hcp Ni (space group P63/mmc) by EAM (force field) => modulus of rigidity (Hill average) 73.35 GPa, Young's modulus (Voigt–Reuss–Hill average) 190.3 GPa, c11 301.1 GPa, c12 137.3 GPa, c13 77.01 GPa, c33 246.7 GPa; vs measured: Ni (Fm-3m): shear modulus 76 GPa (electroformed); Ni (fcc, Fm-3m): Young's modulus 205 GPa (polycrystal)
rhombohedral zinc tin nitride (space group R3m) by DFT-PBEsol => V/N 14 Å3/atom
alpha-PbO2-type titanium(IV) oxide by HSEsol => calculated energy band gap 4.2 eV; vs measured: TiO2 (Pbcn): band gap 3.18 eV (powder, nanostructure, valence-loss EELS and UV-VIS diffuse reflectance)
trigonal HfMoN2 (space group P-3m1) by PET-OMAD-S (machine-learned potential) => modulus of rigidity (Hill average) 152.2 GPa, Young's modulus (Voigt–Reuss–Hill average) 387.4 GPa, c11 418.0 GPa, c12 148.2 GPa, c13 226.8 GPa, c33 592.0 GPa
trigonal Cs2AgGaCl6 (space group P-3m1), uniaxial [0001] strain of +0.8% by PBE+D3(BJ) (remark: doubtful) => direction-averaged hole mass m_h (harmonic mean) 4.277 mₑ
rhombohedral InGaPSb (space group R3m), uniaxial [0001] strain of -0.8% by PBE+D3(BJ) => near-Fermi-level density of states (DOS, window half-width ≈ 0.2 eV) 0.149 states/eV per atom, energy difference ΔE with respect to the unstrained lattice 0.418 meV/atom, σ (uniaxial, tension positive) -0.693 GPa
tetragonal SnSi4C5 (space group I-4m2), +3.38% [110]/[001] shear strain by GFN1-xTB (tight binding) => direction-averaged hole mass m_h (harmonic mean) 0.870 mₑ, energy difference ΔE with respect to the unstrained lattice 5.908 meV/atom, shear stress τ 4.812 GPa
hexagonal LaCeBr6 (space group P-6) by PBE+D3 => highest spin magnetic moment among all atomic sites 0.957 μB
tetragonal ScBa2TaO6 (space group P4/mmm), P4/mmm ordering, 67% unlike pairs by DFT (r2SCAN) => D_calc 7.037 g/cm³, mean NN distance 2.188 angstrom, lattice parameter a 5.854 angstrom, lattice parameter c 4.108 angstrom
trigonal Cr5VC4 (space group P-3m1) by DFT-PBEsol => near-Fermi-level density of states (DOS, window half-width ≈ 0.2 eV) 0.886 states/eV per atom
hexagonal zirconium(III) nitride (space group P6_3/mmc), +1.6% biaxial strain parallel to (0001), zero out-of-plane strain by PET-OMAD-S (machine-learned potential) => wavenumber of the lowest-lying optical phonon at the Brillouin zone centre (negative if imaginary) 162.7 1/cm
zinc blende SiSn by DFT-PBE => Voigt-Reuss-Hill Poisson ratio ν_VRH 0.227, empirical Vickers hardness estimate 5.649 GPa, polycrystalline longitudinal sound velocity 4.922 km s⁻¹, v_t (polycrystal) 2.925 km s⁻¹, Θ_D (elastic) 318.0 K